{"formula": "NiGe₂ (nickel digermanide)", "sg": "#225", "xc": "MVS", "density of states within about 0.4 eV of the Fermi level [states/eV per atom]": 0.339}
{"formula": "NbC (niobium monocarbide)", "sg": "#187", "xc": "r2SCAN", "volume [Å³ per atom]": 12, "observed": "NbC (Fm-3m): volume 11.16 Å³/atom (diffraction)"}
{"formula": "K₆OSeS", "sg": "#156", "case": "1 + 1 superlattice", "xc": "MACE-MPA-0 (machine-learned potential)", "bulk modulus [GPa]": 21}
{"formula": "Zn₄S₂SeTe", "sg": "#82", "xc": "Stillinger-Weber (force field)", "elastic constant C44 [GPa]": 41.88, "Poisson's ratio (Hill average)": 0.313, "longitudinal speed of sound in a polycrystal [km/s]": 5.149, "transverse speed of sound in a polycrystal [km/s]": 2.687, "elastic Debye temperature [K]": 315.6}
{"formula": "PbAt2", "case": "sheet", "xc": "r2SCAN+rVV10", "energy of formation [eV per atom]": -0.8}
{"formula": "Cs₂LaScCd₂S₆", "sg": "#38", "case": "2 + 2 superlattice", "xc": "PBEsol", "onset of strong absorption (10 per μm) [eV]": 2.770, "reflectance at 589 nm [%]": 21.77, "refractive index at 589 nm": 2.749, "extinction coefficient at 589 nm": 0.001, "refractive index at 193 nm": 2.009, "extinction coefficient at 193 nm": 1.592}
{"formula": "MnFeCo6Ga4", "sg": "Cmmm", "case": "2 + 2 superlattice", "xc": "PBEsol", "mean distance from Fe to its 14 nearest neighbours [Å]": 2.611}
{"formula": "Ti₂Tc₂NiPdAl₂", "sg": "#115", "case": "2 + 2 superlattice", "xc": "r2SCAN", "volume [Å³ per atom]": 14}
{"formula": "Cs₂Pb₂AsP", "sg": "#160", "case": "1 + 1 superlattice", "xc": "LAK", "energy of formation [eV per atom]": -0.4}
{"formula": "Ca₂La₂Zn₂Al", "sg": "#166", "case": "2 + 2 superlattice", "xc": "r2SCAN", "volume [Å³ per atom]": 29}
{"formula": "LiIn2AsS2", "sg": "I-4m2", "xc": "N12", "median energy of the optical transitions [eV]": 4.703}
{"formula": "Nb2Pd3Pt3", "sg": "Pmmn", "case": "2 + 2 superlattice", "xc": "HSE06", "density of states within about 0.4 eV of the Fermi level [states/eV per atom]": 0.349}
{"formula": "Sr₂Pt₄SnGeSi₂", "sg": "#115", "case": "1 + 1 superlattice", "xc": "LAK", "remark": "doubtful: the cells may differ in a second way, such as a distortion that only some of them made, so their differences needn't come from the stated change", "density of states within about 0.4 eV of the Fermi level [states/eV per atom]": 0.410}
{"formula": "IrAl₅", "sg": "#123", "xc": "PET-MAD-S 1.6 (machine-learned potential)", "volume [Å³ per atom]": 15}
{"formula": "AgLaPd₂Al₂", "sg": "#164", "xc": "HSE06", "calculated band gap [eV]": 0.0}
{"formula": "La2AgAuIn6", "sg": "P4mm", "case": "2 + 2 superlattice", "xc": "r2SCAN", "density [g/cm³]": 8.270, "mean distance to the nearest neighbour [Å]": 2.859, "lattice constant a [Å]": 4.582, "lattice constant c [Å]": 24.32, "mean distance from Au to its 5 nearest neighbours [Å]": 2.749, "mean distance from Ag to its 5 nearest neighbours [Å]": 2.750}